DFT results

r2SCAN+D3(BJ) gives TeAsBr in P3m1 (on the lattice of TeAsI) a hole effective mass (harmonic mean over directions) of 0.923 m_e. PBEsol predicts that HfSrBaS4 in Cmmm, no. 65 (-0.5% biaxial strain in the (001) plane) has a volume per atom of 25.7 Å³ per atom. r²SCAN predicts that Co4PtPd2Ni3 in P4mm (at 10 GPa) has a density of electronic states g(E) within roughly 0.2 eV on either side of the Fermi level of 0.834 states/eV per atom, a spin polarization around the Fermi energy of -62.00 % and a maximum atom-resolved spin moment of 2.071 μB. r²SCAN predicts that In3MgBa in I-4m2, no. 119 (at 1 GPa) has a volume per atom of 28.8 Å³ per atom. MACE-MPA-0+D3(BJ) (machine-learned potential) gives Ir4As4TeS3 in R3 a c44 of 108.9 GPa, a ν_VRH of 0.275, a polycrystalline longitudinal sound velocity of 5.489 km s⁻¹, a polycrystalline transverse sound velocity of 3.057 km s⁻¹ and an elastic-constant Debye temperature TD of 392.8 K. HSE12s gives PdZrSc2 in P4/mmm, no. 123 (+1% biaxial strain in the (001) plane) a ⟨vF⟩ of 3.620 10⁵ m/s. PBEsol predicts that Pb3Hg2S4Te in R3m has a density of electronic states g(E) within roughly 0.2 eV on either side of the Fermi level of 0.102 states/eV per atom. HSE06 gives Au4TeSeS6 in P1 a calculated minimum vertical band gap of 1.891 eV and a median of the energy distribution of optical transitions of 4.561 eV. SevenNet-0 (machine-learned potential) gives Ni3Co5Pt2 in P3m1, no. 156 (at 20 GPa) a volume per atom of 11.1 Å³ per atom. r2SCAN+D3(BJ) gives C6H4S4 in P-1, no. 2 (at 0.5 GPa) (remark: without LO-TO splitting) a highest optical phonon frequency at Γ of 3231 1/cm. LAK predicts that 2H-molybdenum ditelluride in P63/mmc, no. 194 (+4.5% shear strain between [11-20] and [0001]) has a calculated Eg of 0.93 eV. Experimentally, MoTe2 (P63/mmc) has a band gap of 0.85 eV (ionic gate spectroscopy). r²SCAN gives Rh2MgCa2 in Immm, no. 71 a density of electronic states g(E) within roughly 0.2 eV on either side of the Fermi level of 0.441 states/eV per atom, a GH of 29.97 GPa, an E_Hill of 78.39 GPa, a ν_VRH of 0.308, a polycrystalline longitudinal sound velocity of 4.722 km s⁻¹ and a polycrystalline transverse sound velocity of 2.488 km s⁻¹. rev-vdW-DF2 gives SnHf2S4Se2 in P3m1, no. 156 a formation enthalpy of -1.22 eV atom⁻¹. mBEEF gives Sc2MnCo3 in P-3m1 a magnetization M of 0.85 μ_B/atom. PET-OMAD-S (machine-learned potential) predicts that BiCu4Au5 in P3m1, no. 156 has a volume per atom of 16.8 Å³ per atom. HSE06 gives CuV in P4/mmm, no. 123 (on the lattice of VRh) a density of electronic states g(E) within roughly 0.2 eV on either side of the Fermi level of 0.698 states/eV per atom and a ⟨vF⟩ of 5.308 10⁵ m/s.